Simulation summary

Compound; Space group; Case; Method; Remark; Result; expt.
La5 Sn4; C2/m; -; r²SCAN; -; "density 6.542 g/cm3; mean NN distance 3.179 angstrom; cell parameter a 11.97 angstrom; cell length b 4.854 angstrom; unit-cell edge length c 11.13 angstrom; lattice angle β of the conventional cell 113.4 deg"; -
Ga5 Ni2 Pt2 Ru1; P4mm; under an applied pressure of 4 GPa; LDA; -; density of electronic states g(E) within roughly 0.2 eV on either side of the Fermi level 0.421 states/eV per atom; -
ordered Ti2Sn0.5Si0.5C; P-6m2; ε_[11-20] = -0.5%, uniaxial; r²SCAN; -; "density of electronic states g(E) within roughly 0.2 eV on either side of the Fermi level 0.395 states/eV per atom; E_strained − E_unstrained 0.287 meV atom⁻¹; uniaxial stress σ (positive in tension) -1.289 GPa"; -
Mg1 Pd4 Sb3 Sr2; P-4m2; +3.6% (100) biaxial strain, out-of-plane dimension fixed; v2-sregTM; -; density of electronic states g(E) within roughly 0.2 eV on either side of the Fermi level 0.454 states/eV per atom; -
Al3 Cu12 Ti1; Fmm2; -; PBEsol; -; density of electronic states g(E) within roughly 0.4 eV on either side of the Fermi level 0.316 states/eV per atom; -
InZrSc5Sn; Amm2; -; HSE06; -; ΔEf -0.39 eV per atom; -
Pd2Pt6In; Imm2; -; BLYP; -; density of electronic states g(E) within roughly 0.2 eV on either side of the Fermi level 1.033 states/eV per atom; -
MgSiO3 (magnesium metasilicate); P21/c; +3% (100) biaxial strain; MACE-MPA-0 (machine-learned potential); -; "E_strained − E_unstrained 6.205 meV atom⁻¹; average in-plane stress (tensile positive) 3.415 GPa"; -
Cl6 K1 Rb1 Sn1; I-4; -; r²SCAN; -; incompressibility 14 GPa; -
Cl4 Fe1 Pd1; I-4; ++−− spin pattern; HSE06; -; total magnetic moment per atom 0.00 Bohr magnetons per atom; -
Ca1 H6 Ir1 Na1; P4/nmm; +1.6% (001) biaxial strain; MS-B86bl; -; volume 11.4 Å³ per atom; -
Ca1 Ge2 Rh3; P6/mmm; ε_[0001] = -1%, uniaxial; PBEsol; -; "E_strained − E_unstrained 1.251 meV atom⁻¹; uniaxial stress σ (positive in tension) -2.444 GPa"; -
Cs2 H6 Mn1 Na1; P-3m1; -; PBEsol; -; incompressibility 12 GPa; -
SrGaTaO5; C2/c; -0.75% uniaxial strain along [010]; HSE06; -; "cell parameter a 6.981 angstrom; cell length b 9.174 angstrom; unit-cell edge length c 7.524 angstrom; density 6.338 g/cm3; mean NN distance 1.949 angstrom; shortest bond length from Ga to its first coordination sphere 1.840 angstrom"; -
O (oxygen); P42/mnm; under an applied pressure of 4 GPa; HSE06+D3; -; volume change -28.80 %; -
AgSn2Se3; Immm; -1% biaxial strain in the (001) plane; SevenNet-0 (machine-learned potential); -; "E_strained − E_unstrained 1.238 meV atom⁻¹; average in-plane stress (tensile positive) -0.796 GPa"; -
NaNCO; R3m; +2.4% biaxial strain in the (0001) plane; LDA; -; volume 13.3 Å³ per atom; unstrained NaNCO (R3m): volume = 13.93 Å³/atom (diffraction)
In1 Y2 Zn1; Amm2; -; AM05; -; "density of electronic states g(E) within roughly 0.2 eV on either side of the Fermi level 1.030 states/eV per atom; mean magnitude of the group velocity on the Fermi surface 2.763 10⁵ m/s"; -
Co4 Ni1; Immm; -; r²SCAN; -; ΔEf -0.01 eV per atom; -
Ge1 La4 P1 Te2; Imma; Imma chemical order, 62% hetero-pairs; PBEsol; -; volume 30.3 Å³ per atom; -
cubic perovskite BaMoO3; Pm-3m; -; r²SCAN; -; "reflectance (589 nm) 80.85 %; index of refraction at 589 nm 0.137; k (589 nm) 1.254; index of refraction at 193 nm 2.063; k (193 nm) 0.604"; -
Ag2Sn3PbAs6; P1; -; HSE06; -; ΔEf -0.01 eV per atom; -
I6 Li2 Ti1; P-31m; -; vdW-DF-C09; -; ΔEf -1.60 eV per atom; -
NbWS4; P2/m; -; SevenNet-0 (machine-learned potential); doubtful: it includes the strain energy of another functional's geometry; ΔEf -0.88 eV per atom; -